the sodium aluminum boride NaAlB4 (P6/mmm) was studied in DFT (r2SCAN), where its net magnetic moment equals 0.00 μB per atom.
the Li-Nb-Ir-Al compound LiNbIrAl (F-43m) was studied in r2SCAN+rVV10, where its shear modulus equals 103 GPa and its Young's modulus equals 260 GPa.
Within DFT (r2SCAN), the scandium titanium nitride Sc2Ti3N6 (C2/m) is found to have a formation energy of -1.83 eV per atom.
the copper sulfide Cu3S2 (P-421m) was studied in DFT (r2SCAN), where its density equals 5.54 g/cm³, its energy above competing phases equals -14 meV/atom, its cohesive energy equals 3.78 eV/atom and its states at Fermi level equals 0.65 per eV per atom.
A (1 2 -1)-oriented surface of platinum copper germanide Pt14CuGe (P-1) was studied in DFT (r2SCAN), where its work function equals 5.58 eV.
Within r2SCAN+U+rVV10, CuNiTeSe3O10 (P1) is found to have a density of 5.01 g/cm³ and an energy above competing phases of 37 meV/atom.
Within DFT (LDA), a (01-12)-oriented surface of nickel aluminum oxide NiAlO2 (R-3m) (spin-paired calculation) is found to have a surface energy of 1.34 J/m².
Within DFT (r2SCAN), the Mn-Fe compound Mn5Fe (Cmmm) is found to have a largest atomic moment of 3.55 μB, a magnetisation of 0.00 T, a size of the spin polarisation at Fermi level of 0.00 % and a lead of parallel spins over the best other order of -178 meV per magnetic atom.
the iron nickel phosphide FeNiP (P-62m) was studied in DFT (r2SCAN), where its net magnetic moment equals 0.00 μB per atom.
Within DFT (r2SCAN), Hf3C2Te (P63/mmc) is found to have a bulk modulus of 174 GPa.
Within r2SCAN+rVV10, LiVO2(OH)2 (C2) is found to have a formation energy of -1.95 eV per atom.
the Ni-Ga-Al compound Ni3Ga2Al (Cmmm) was studied in DFT (r2SCAN), where its net magnetic moment equals 0.00 μB per atom.
Ti13Sn8N7 (R-3m) was studied in DFT (r2SCAN), where its volume equals 14.9 Å³ per atom.
LiMg2Zn3Be3ScSe10 (Pm) was studied in DFT (r2SCAN), where its density equals 4.37 g/cm³, its energy above competing phases equals 64 meV/atom and its cohesive energy equals 3.64 eV/atom.
Within r2SCAN+rVV10, PbCdBr4 (P212121) is found to have a formation energy of -0.99 eV per atom.
Within hybrid DFT (HSE06), chalcopyrite CdSiSb2 is found to have a net magnetic moment of 0.00 μB per atom.
Within band alignment (HSE06, as a correction to r2SCAN+rVV10), the InNHBr(0 1 0) surface (Pmn21) (against: water) is found to have a margin for making hydrogen at pH 7 by HSE06 of -0.52 eV, a margin for making oxygen at pH 7 by HSE06 of 1.91 eV and a limiting margin for splitting neutral water by HSE06 of -0.52 eV.
zinkosite (ZnSO4) was studied in HSEsol, where its calculated band gap equals 6.31 eV.
GeSi8As3 (P3m1) was studied in hybrid DFT (HSE06), where its calculated band gap equals 0.89 eV.
Within r2SCAN+D4, Ho2YbN2 (P-3m1) (remark: 4f levels left out) is found to have a calculated band gap of 0.00 eV.
Within DD-RSH-CAM, Mg3BN3 (P63/mmc) is found to have a calculated excess of the least direct gap over the band gap by DD-RSH-CAM of 0.00 eV.
the yttrium silver tin telluride YAg4Sn3Te8 (R-3m) was studied in DFT (r2SCAN), where its volume equals 28.3 Å³ per atom.
Within derived from HSE06, and from the study of a defect (r2SCAN, against HSE06's band edges), Al on Ti's site in CaTi2O5 (Pbam) is found to have a distance of the dopant's acceptor level from the nearer band edge of 1.30 eV.
the copper gallium aluminum telluride Cu2GaAlTe4 (I-4) was studied in HSEsol, where its calculated band gap equals 1.61 eV. When Cu2GaAlTe4 (alloy, I-42d) is measured, the band gap is 1.42 eV (nanostructure).